Computed values

At the r²SCAN+D3(BJ)-ATM level, an atomically thin sheet of InGeS3 (P-31m) (4 layers) shows an ionization energy of 6.4 eV. According to r²SCAN, CsCl-type LuCd has a D(E) averaged from about 0.2 eV below to about 0.2 eV above EF of 0.651 states/eV per atom and an average band velocity magnitude at EF of 5.795 10⁵ m/s. According to MACE-MPA-0 (machine-learned potential), BaBiBO4 (C2/m) has a bulk modulus B of 42 GPa. According to r²SCAN+rVV10, a neutral O vacancy in Ba2Fe2OS2F2 (I4/mmm) (36-atom cell, from the pure elements) (remark: doubtful: it includes the strain energy of another functional's geometry) has a formation energy E_f of 4.1 eV. According to GW (G0W0 from r²SCAN), ZrW2O8 (C2/m) has a calculated VBM–CBM gap of 4.8 eV. Measurements on ZrW2O8 (P213) find a band gap of 4.0 eV. At the r²SCAN+D3(BJ)-ATM+SOC level, the (1 1 0) Pt4Au5 surface (I4/mmm) (18.1 Å film) shows a D(E) averaged from about 0.2 eV below to about 0.2 eV above EF of 0.719 states/eV per atom. At the AM05 level, the (11-20) surface of LaFeSi2 (R-3m) (7.8 Å film) (remark: doubtful) shows a D(E) averaged from about 0.2 eV below to about 0.2 eV above EF of 0.849 states/eV per atom, a spin polarization P close to the Fermi level of -3.06 % and a largest atomic spin magnetic moment of 1.957 Bohr magnetons. At the r²SCAN+D3(BJ) level, AgSbS3 (C2/m) shows a D(E) averaged from about 0.4 eV below to about 0.4 eV above EF of 0.394 states/eV per atom. According to GGA-PBEsol, a Pd_Si center (site 2 of 2) in SiO2 (P2_1) (1 in 16) has a net μ_spin per cell of 2 Bohr magnetons and a largest atomic spin magnetic moment of 0.715 Bohr magnetons. At the r²SCAN-L level, a neutral S_i center in Mo3S3I (R-3) (28-atom cell) shows a D(E) averaged from about 0.4 eV below to about 0.4 eV above EF of 0.490 states/eV per atom. According to PBEsol+D3(BJ), InAl4P2As3 (Imm2) has a calculated VBM–CBM gap of 1.1 eV. According to GGA-PBEsol, the (1 0 1) PdTl2Br2Cl4 surface (I4/mmm) (11.3 Å film) has a surface energy per unit area of 0.1 J m-2. At the r²SCAN level, an Y_Sr center in orthorhombic SrCuO2 (1 in 8) shows a D(E) averaged from about 0.4 eV below to about 0.4 eV above EF of 0.223 states/eV per atom. According to AM05, FeCoNi4S8 (I-4m2) has a D(E) averaged from about 0.4 eV below to about 0.4 eV above EF of 0.550 states/eV per atom. According to TASK, a (001) film of In2HfO5 (about 11 Å thick (on the ordered crystal's own axes), with Sc for the outermost In) has a CBM depth below vacuum of 0.7 eV. At the GGA-PBEsol level, the (1 1 0) ScAu surface (Pm-3m) (19.0 Å film) shows a surface energy per unit area of 1.3 J m-2.